Calculated properties

Cu$_{2}$Ge in P4/nmm by HISS -> calculated band gap 0.00 eV
Pt$_{6}$CrY in P4/mmm, Pd-on-Pt substitution (next to 8 Pt and 4 Y), 1/24 substitution by MACE-MPA-0 (machine-learned potential) -> substitution energy 0.10 eV
PtFr$_{2}$H$_{2}$ in I4/mmm, Co-on-Pt substitution, 1/5 substitution by PBEsol -> substitution energy 2.71 eV
(10$\bar{1}$1)-oriented 2H-Ag surface, 10.9 Å slab by HSE06 -> calculated band gap 0.00 eV [measured: bulk Ag (Fm-3m): band gap 0 eV (a metal, no gap)]
LaCoPdP2, (110) film, about 8 Å thick ({100} on the underlying tetragonal axes), with Fe for the outermost Co by PBEsol -> mean distance to the nearest neighbour 2.435 Å, height between the outermost atoms 6.495 Å, distance from a replaced site to the nearest atom of the rest of the film 2.222 Å
ZnHgTe$_{2}$ in P1, neutral missing Te atom (site 1 of 6), 24 atoms/cell by r2SCAN+D3(BJ)-ATM -> calculated widest gap near the Fermi level 0.986 eV, calculated gap between filled and empty levels 0.986 eV
PbCdZn6Se8 in P-42m, neutral Se vacancy (4-fold site), 32-atom cell by r2SCAN -> calculated widest gap near the Fermi level 0.733 eV, calculated gap between filled and empty levels 0.733 eV
(11$\bar{2}$0)-oriented TiZrB$_{4}$ surface in P6/mmm, 7.7 Å slab by GAM (remark: doubtful: it includes the strain energy of another functional's geometry) -> surface energy 4.35 J/m2